[SevenNet-l3i5+D3(BJ) (machine-learned potential)] La₂ScAlSe₆ in P4/mmm, No. 123: lowest Γ-point phonon frequency excluding acoustic modes (imaginary reported as negative) = -84.50 cm-1
[SevenNet-0 (machine-learned potential)] In2TeS in R-3m: formation enthalpy = -0.34 eV/atom
[rev-vdW-DF2] AlB₇N₈ in Amm2, No. 38: calculated Eg (direct) = 2.980 eV
[r²SCAN] ZnTe in P6422: cell volume per atom = 25.7 Å³/atom; vs experiment: ZnTe (F-43m): volume 28.22 Å³/atom (diffraction)
[HSE] gallium chloride, 2D slab: ionisation energy = 8.90 eV
[DFT-LDA] 2H-tungsten(IV) selenide, (0001) plane strained biaxially by +1%, remaining dimensions unchanged: calculated Eg (direct) = 1.490 eV; vs experiment: unstrained WSe2 (P63/mmc): smallest direct gap 1.62 eV (300 K, piezoreflectance)
[HSE06@PBE] zircon (ZrSiO₄), +3% biaxial strain parallel to (100): calculated band gap = 6.51 eV; vs experiment: unstrained ZrSiO4 (I41/amd): band gap 7.1 eV (estimate from synchrotron-excited luminescence spectra)
[GGA-PBEsol] CuIn₃ in Immm, No. 71: calculated band gap = 0.00 eV
[GGA-PBE] rhombohedral chromium sesquiselenide, +2.4% biaxial strain parallel to (0001): cell volume per atom = 21.0 Å³/atom; vs experiment: unstrained Cr2Se3 (R-3): volume 19.49 Å³/atom (diffraction)
[DFT-LDA] Al6Se5S, sheet, +0.5% biaxial strain in its plane: calculated band gap = 1.99 eV
[MACE-MPA-0 (machine-learned potential)] ordered Ta₀.₅Nb₀.₅P in R3̄m, No. 166: cell volume per atom = 15.0 Å³/atom
[PBEsol+U] Sr₂MoMnO₆ in P4/mmm, No. 123: electronic density of states near the Fermi level (within about 0.2 eV) = 0.226 states/eV per atom, spin polarization ratio near the Fermi energy = 83.95 %, largest atomic spin magnetic moment = 3.651 μB; vs experiment: Sr2MoMnO6 (P21/c): ordered moment 4.17 μB (for Mn, 1.8 K, neutron powder diffraction)
[PET-OMAD-S (machine-learned potential)] NbMo2CN2 in P-6m2: lowest Γ-point phonon frequency excluding acoustic modes (imaginary reported as negative) = 162.5 cm-1
[r²SCAN] HfTa2Ge6 in C222, -3% biaxial strain in the (100) plane: maximum distance from Hf to its first-shell neighbors = 2.873 Å, (100) out-of-plane strain = 1.420 %
[PET-OMAD-S (machine-learned potential)] SnSi5 in Imm2: lowest Γ-point phonon frequency excluding acoustic modes (imaginary reported as negative) = 81.61 cm-1
[PBE+D3(BJ)] ordered Al₀.₂₅Ga₀.₇₅N in P6̄m2, No. 187: crystal density = 3.967 g/cc, mean nearest-neighbour distance = 1.836 Å, cell length a = 3.180 Å, unit cell dimension c = 13.96 Å, ⟨d⟩ from the Ga site to its 3 NNs = 1.836 Å
[GGA-PBEsol] Hf₂Zr₂CN₂ in R3m, No. 160, +0.75% biaxial strain parallel to (0001): cell volume per atom = 13.7 Å³/atom
[GGA-PBEsol] GeSi₅C₆ in P3m1, No. 156, ε = +3% along [112̄0], all other strain components zero: me* = 0.40 m₀
[rigid-ion Morse (force field)] zinc metagermanate ilmenite (remark: without LO-TO splitting): ω_max(Γ) = 866 cm-1
[PET-OMAD-S (machine-learned potential)] AlIn3Sb2As2 in Pm: formation enthalpy = -0.15 eV/atom
[r²SCAN] dipotassium manganese tetrafluoride in I4/mmm, No. 139: net magnetization = 0.00 μB per atom
[r²SCAN] GaAl₂Sb₃ in Imm2, No. 44: me* = 0.16 m₀
[PET-OMat-S (machine-learned potential)] CoPt₂NiAl₄ in I4mm, No. 107: Voigt–Reuss–Hill shear modulus = 48.62 GPa, VRH-averaged elastic modulus E = 132.4 GPa, elastic tensor component C11 = 233.0 GPa, elastic tensor component C12 = 81.71 GPa, elastic tensor component C13 = 158.8 GPa, elastic tensor component C33 = 195.5 GPa
[PET-OMat-S (machine-learned potential)] In₄NPAs₂ in Cm, No. 8: cell volume per atom = 24.9 Å³/atom
[r²SCAN] MoW2O9 in Cmmm, +1.5% uniaxial strain along [001]: elastic strain energy = 5.818 meV atom⁻¹, uniaxial stress σ (positive in tension) = 8.138 GPa
[DFT-LDA] silicon(IV) selenide in Ibam, No. 72: cell volume per atom = 26.3 Å³/atom; vs experiment: volume 28.25 Å³/atom (diffraction)
[GGA-PBE] PdNiGe in P4/nmm, -1.5% biaxial strain in the (001) plane: electronic density of states near the Fermi level (within about 0.2 eV) = 0.185 states/eV per atom, elastic strain energy = 4.774 meV atom⁻¹, average in-plane stress (σxx + σyy)/2 (tensile > 0) = -3.790 GPa
[GGA-PBEsol] RbN₂ in I4/mmm, No. 139, -0.75% biaxial strain parallel to (100) (remark: without LO-TO splitting): ω_max(Γ) = 1970 cm-1
[GGA-PBE] ordered BaZr₀.₅Ti₀.₅O₃ in Fm3̄m, No. 225, at a pressure of 10 GPa: εs = 65.8
[LAK] PbTiO2S in P4/mmm: calculated Eg (direct) = 0.617 eV
[MACE-MPA-0 (machine-learned potential)] ordered CrW₀.₅Mo₀.₅N₂ in P3m1, No. 156, P3m1 ordered phase, 14% dissimilar pairs: elastic tensor component C44 = 163.4 GPa, maximum zone-centre phonon frequency ω_max of the modelled cell = 576.8 cm-1, total energy with respect to the P3m1 configuration with 9% unlike-atom pairs = 8.098 meV atom⁻¹
[GFN1-xTB (tight binding)] ordered Ge₀.₁₂₅Si₀.₈₇₅ in R3, No. 146 (remark: without LO-TO splitting): ω_max(Γ) = 390 cm-1